DFT results

gallia (Ga$_{2}$O$_{3}$) in P-4m2, No. 115 by SevenNet-l3i5 (machine-learned potential) => average volume per atom 11.6 Å³/atom [measured: Ga2O3 (C2/m): volume = 10.44 Å³/atom (273 K, diffraction)]